Simulation summary

compound & space group & system & method & result & experiment \\
\hline
RbAlMoI7 & C2/m & - & r2SCAN+rVV10 & net magnetic moment μ 0.0 μ_B/atom & - \\
calcium ferrite-type NaMn2O4 & - & - & r2SCAN+U & formation energy -2.0 eV/atom & - \\
Li3NbO4 & P2/c & compare: structure & LDA against the same structure & LDA energy above the lower-energy polymorph in the trial report 4 meV/atom & - \\
AcRuO3 & Pm-3m & - & r2SCAN & computed energy band gap 0.0 eV & - \\
RbCaF3 & Pm-3m & - & r2SCAN0 & net magnetic moment μ 0.0 μ_B/atom & - \\
K2Se3 & Cmc21 & - & r2SCAN+rVV10 & cell volume per atom 30 Å^3/atom & volume = 30.89 Å³/atom (diffraction) \\
BaPbAu4S4 & C2 & - & PBEsol & PBEsol (∂P/∂T)_V at 300 K 1.05 MPa/K & - \\
Fe3VO6 & R3 & transition: Curie & r2SCAN+U fit to orders, Monte Carlo & Curie temperature from energy mapping 618 K & - \\